Crystal; Space group; Case; Theory; Remark; V/N [Å³ per atom]; measured
Hf2Ti2O; P4/mmm; -; PBEsol+U; -; 16; -
Sn3Pb2S2Se3; Imm2; -; DFT-PBEsol; -; 26; -
Nb-Mo compound Nb3Mo; P4/mmm; -; DFT-HSE06; -; 17; -
Hf2ZrVN4 (hafnium zirconium vanadium nitride); Pmm2; -; PET-MAD-S 1.6 (machine-learned potential); -; 11; -
CsRbLi4Cl6 (cesium rubidium lithium chloride); C2/m; -; DFT-HSE06; -; 24; -
NbNi2Si2; Fmmm; -; SevenNet-0 (machine-learned potential); -; 13; -
Na3Tl2Br5 (sodium thallium bromide); C2/m; -; BEEF-vdW; -; 34; -
Ti3MoSi2; Fmm2; +2% uniaxial strain along [010]; r²SCAN+SOC; -; 15; -
ZnInGaTe2S2; P1; -; DFT-PBEsol; -; 26; -
BaLaIr; P3m1; -; SOGGA; -; 36; -
HfZrPtSe6; P3m1; +1% biaxial strain in the (0001) plane; DFT (LDA); -; 23; -
Sc8Te7S5; C2; -; DFT-r2SCAN; -; 26; -
Na2YScSe3S; Pm; -; DFT-PBEsol; -; 23; -
Al2CO; R-3m; +3% biaxial strain parallel to (11-20); MACE-MPA-0 (machine-learned potential); -; 11; -
Ca2O2Cl3; C2/m; -3% axial strain in the [100] direction; MACE-MPA-0 (machine-learned potential); doubtful: it relaxed to a cell whose proportions differ from the given one's by over 8%; 22; -
Sn2PbSTe2; Cm; -; DFT-r2SCAN; -; 31; -
TiSiO4; I-4m2; -; DFT-r2SCAN; -; 21; -
rock-salt ScSe; -; -; TPSS; -; 20; volume 20.09 Å³/atom (diffraction)
Sc-Ir-Ag compound Sc2IrAg; Fm-3m; -; DFT-r2SCAN; -; 18; -
V-Mo-Au compound V2MoAu; P4/nmm; -; r²SCAN+D3(BJ); -; 15; -
Mg2ZnCd3S2Se4; P1; -; DFT-HSE06; -; 26; -
In3GaSbPAs2; Cm; -; DFT-HSE06; -; 28; -
AgCd2GaTe4 (silver cadmium gallium telluride); I-42m; -; PET-OMAD-S (machine-learned potential); -; 32; -
Ru-Cu-Al compound RuCu2Al3; P4/mmm; -; DFT (LDA); -; 13; -